crystal, space group, system, functional, result, observed
Sr2CrVO6, P4/mmm, "P4/mmm ordering, 67% unlike pairs", DFT (PBE), crystallographic density Dx 5.396 g/cm³; nearest-neighbor distance averaged over all atoms 2.075 Å, -
ilmenite AgSbO3, R-3, -, DFT (PBE), crystallographic density Dx 6.380 g/cm³; nearest-neighbor distance averaged over all atoms 2.100 Å; unit-cell parameter a 5.423 Å; c lattice constant 17.02 Å; average Ag-site bond length (3 nearest neighbors) 2.405 Å, "a = 5.327 Å (powder, X-ray diffraction)"
Ta2TiC3, Immm, -, DFT (PBE), crystallographic density Dx 11.31 g/cm³; nearest-neighbor distance averaged over all atoms 2.206 Å; unit-cell parameter a 3.140 Å; lattice parameter b 4.431 Å; c lattice constant 9.409 Å; average Ta-site bond length (6 nearest neighbors) 2.223 Å, -
antifluorite Li2Se, Fm-3m, -, DFT (PBE), crystallographic density Dx 2.855 g/cm³; nearest-neighbor distance averaged over all atoms 2.598 Å; unit-cell parameter a 6.000 Å; average Se-site bond length (8 nearest neighbors) 2.598 Å, "density = 2.83 g/cm³ (fluorite, X-ray), a = 6.002 Å (antifluorite)"
Zr2CTl, P6_3/mmc, -, DFT (PBEsol), crystallographic density Dx 9.168 g/cm³; nearest-neighbor distance averaged over all atoms 2.505 Å; unit-cell parameter a 3.345 Å; c lattice constant 14.91 Å; average Tl-site bond length (12 nearest neighbors) 3.254 Å, "density = 9.17 g/cm³ (M2AX (211 MAX phase), theoretical density from lattice parameters), a = 3.36, c = 14.78 Å (M2AX (211 MAX phase))"
K2TaSbO6, P4/mmm, -, DFT (r2SCAN), crystallographic density Dx 6.285 g/cm³; nearest-neighbor distance averaged over all atoms 2.150 Å; unit-cell parameter a 3.985 Å; c lattice constant 7.935 Å; average Sb-site bond length (6 nearest neighbors) 1.988 Å, -
TaNb7P8, P2/m, -, DFT (PBEsol), crystallographic density Dx 7.047 g/cm³; nearest-neighbor distance averaged over all atoms 2.461 Å; unit-cell parameter a 6.180 Å; lattice parameter b 3.551 Å; c lattice constant 11.74 Å; conventional unit cell angle β 99.20 °, -
MnMg2S3, I-4m2, -, DFT (PBEsol), crystallographic density Dx 2.565 g/cm³; nearest-neighbor distance averaged over all atoms 2.396 Å; unit-cell parameter a 3.934 Å; c lattice constant 16.71 Å; average Mg-site bond length (4 nearest neighbors) 2.440 Å, -